First-principles data

With DFT (PBEsol), we obtain for Hf1 O1 Sc2 V1 (No. 123) (lattice fixed to that of Sc2HfNbO) a density of states N(E) averaged over approximately EF ± 0.2 eV of 0.927 states/eV per atom, a spin polarisation in the vicinity of the Fermi level of -16.88 % and a highest spin moment of any atom of 1.450 μ_B. Calculations on LaRh2B2O (I4/mmm) (+4.5% shear strain between [110] and [001]) with HSE06 hybrid DFT yield a density of states N(E) averaged over approximately EF ± 0.2 eV of 0.278 states/eV per atom, a strain energy of 7.399 meV/atom and a shear component of the stress tensor of 4.306 GPa. Calculations on ordered Hf0.5Ti0.5Te2 (No. 10) (1.5 GPa) with HSE06+D3(BJ) yield a density of states N(E) averaged over approximately EF ± 0.2 eV of 0.237 states/eV per atom. With HSE06 hybrid DFT, we obtain for ordered Ga0.5Al0.5BP2 (No. 38) a calculated E_gap of 1.48 eV. With BLYP, we obtain for Cd2 Mg1 N4 W1 (No. 121) (remark: doubtful: it includes the strain energy of another functional's geometry) a formation energy per atom of -0.52 eV per atom. Calculations on C11b Cr2Al (-2% strain applied along the [100] axis) with DFT-LDA (remark: without LO-TO splitting) yield a highest-frequency Γ mode without LO–TO splitting of 410 1/cm. With TASK, we obtain for Fe2 Mn1 Pt3 (No. 10) (lattice fixed to that of MnFe2Ni3) a net magnetic moment μ of 1.69 μ_B/atom. With DFT (PBEsol), we obtain for Ti3Ru3Ir2RhAl3 (Imm2) a maximum zone-centre vibrational frequency of the computational cell of 370.1 1/cm and an enthalpy of mixing ΔH_mix from the F-43m end members TiRuRhAl and TiRuIrAl of 0.408 meV/atom. Calculations on ordered Cu2Al0.5Ga0.5S3 (No. 8) with PET-OMAD-S (machine-learned potential) yield a lowest ω_opt(Γ) (< 0 if imaginary) of 62.30 1/cm. With r2SCAN meta-GGA, we obtain for C1 Zn2 (No. 194) a mean atomic volume of 13.9 Å^3/atom. With MACE-MPA-0 (machine-learned potential), we obtain for Ni5Al (Cmmm) (-1.5% uniaxial strain along [001]) a mean atomic volume of 11.2 Å^3/atom. With MACE-MPA-0+D3(BJ) (machine-learned potential), we obtain for Bi1 K1 Se2 (No. 160) (1.5 GPa) a mean atomic volume of 29.0 Å^3/atom. Experimentally, Bi1 K1 Se2 (R-3m) at ambient pressure has a volume of 30.22 Å³/atom (298 K, diffraction).